DFT results

ZrScGe₃ (Pmmn)
functional: r2SCAN
formation enthalpy: -0.69 eV per atom

VMgO₃ (P-1)
functional: r2SCAN
formation enthalpy: -2.79 eV per atom

Zn2MnWO6 (R3)
functional: r2SCAN+U
D_calc: 7.05 g/cc
energy above the convex hull of competing phases: 91 meV per atom

LiAsO3 (Pnma)
functional: r2SCANh
V/N: 8.9 Å3/atom
experiment: LiAsO3 (R-3): volume = 9.48 Å³/atom (diffraction)